Q: What does MACE-MPA-0 (machine-learned potential) give for Al2Ni3Co (space group P4mm, no. 99)?
A: The bulk modulus B_0 is 157 GPa.

Task: estimate the PET-MAD-S 1.6 (machine-learned potential) result for Tl5HF4 (space group C2/m, no. 12).
Answer: bulk modulus B_0 32 GPa

Q: What does r²SCAN give for Ta3CrW2C3 (space group P3m1)?
A: The bulk modulus B_0 is 286 GPa.

Task: estimate the LDA result for HgAt2 (space group I-42d, no. 122).
Answer: bulk modulus B_0 15 GPa

Q: What does r²SCAN give for La2LuSn2 (space group Immm) (on the lattice of La2ScSn2)?
A: The bulk modulus B_0 is 65 GPa.

Q: What does PET-OMat-S (machine-learned potential) give for BiSnCu8Ba4As6 (space group I-42m, no. 121)?
A: The bulk modulus B_0 is 63 GPa.

Task: estimate the PET-OMat-S (machine-learned potential) result for AuFe2Nb3 (space group P4/mmm, no. 123).
Answer: bulk modulus B_0 181 GPa

Q: What does r²SCAN give for GaNi2Eu (space group P63/mmc, no. 194)?
A: The bulk modulus B_0 is 73 GPa.

Q: What does EAM (force field) give for Ag3Au2 (space group P2/m, no. 10)?
A: The bulk modulus B_0 is 123 GPa.

Q: What does PET-OMat-S (machine-learned potential) give for PbHf (space group Cmcm, no. 63)?
A: The bulk modulus B_0 is 86 GPa.

Task: estimate the BLYP result for AgTaO3 (space group Pm-3m).
Answer: bulk modulus B_0 196 GPa

Task: estimate the vdW-DF-C09 result for HgSbP (space group R3m, no. 160).
Answer: bulk modulus B_0 49 GPa

Task: estimate the MACE-MPA-0 (machine-learned potential) result for NiYO2 (space group P4/mmm, no. 123) (at the lattice parameters of LaNiO2).
Answer: bulk modulus B_0 51 GPa

Task: estimate the PET-OMat-S (machine-learned potential) result for NiCo5NbTa (space group P4/mmm, no. 123).
Answer: bulk modulus B_0 210 GPa

Q: What does r²SCAN give for HfLaSbO6 (space group P312, no. 149)?
A: The bulk modulus B_0 is 141 GPa.

Q: What does SevenNet-l3i5+D3(BJ) (machine-learned potential) give for AlAsO4 (space group C2221, no. 20) (at the lattice parameters of GaAsO4)?
A: The bulk modulus B_0 is 17 GPa.
As measured, unstrained AlAsO4 (trigonal, P3121) has a bulk modulus of 36 GPa.

Q: What does GAM give for AlScO3 (space group P21/m, no. 11)?
A: The bulk modulus B_0 is 141 GPa.
As measured, AlScO3 (Pnma) has a bulk modulus of 218 GPa (isothermal equation of state from diffraction to 5.2 GPa).

Q: What does PBEsol give for Mg5ZnSSe5 (space group R3)?
A: The bulk modulus B_0 is 52 GPa.

Q: What does MACE-MPA-0 (machine-learned potential) give for Ni3Ir3Hf2 (space group Pmmm, no. 47)?
A: The bulk modulus B_0 is 221 GPa.

Task: estimate the PET-MAD-S 1.6 (machine-learned potential) result for Hf3Si5Ge (space group C2, no. 5) (at the lattice parameters of Ti3Si5Ge).
Answer: bulk modulus B_0 213 GPa

Q: What does PBEsol give for BiPd3 (space group I4/mmm, no. 139)?
A: The bulk modulus B_0 is 152 GPa.

Q: What does MACE-MPA-0+D3(BJ) (machine-learned potential) give for BaBi2HfO6 (space group R3)?
A: The bulk modulus B_0 is 105 GPa.

Task: estimate the MACE-MPA-0 (machine-learned potential) result for LuSr2AsO6 (space group C2/m, no. 12).
Answer: bulk modulus B_0 146 GPa

Q: What does SevenNet-0 (machine-learned potential) give for Ni6Pt2Co (space group C2/m, no. 12)?
A: The bulk modulus B_0 is 255 GPa.